First-principles data

Calculations on Si3C [P3m1] with GFN1-xTB (tight binding) yield a mean atomic volume of 16.3 Å3/atom.
Calculations on In4NAs3 [Amm2] with r2SCAN yield a lowest optical-branch frequency at the BZ center (negative for an imaginary mode) of 39.22 1/cm.
Calculations on delafossite AgAlO2 [R-3m] (at a pressure of 6 GPa) with r2SCAN yield a lattice constant a of 2.844 Å, a cell parameter along the c axis of 18.24 Å, a ρ_calc of 6.505 g/cm³, an average nearest-neighbor distance ⟨d_NN⟩ of 1.946 Å, a d_min(Al–first shell) of 1.898 Å and a maximum distance from Al to its first-shell neighbors of 1.898 Å. In the lab, AgAlO2 (3-layer polytype, R-3m) at ambient pressure shows a = 2.887, c = 18.316 Å (powder XRD).
With r2SCAN, we obtain for Hf3Zr3As3P2N [Cm] a calculated energy gap of 0.00 eV.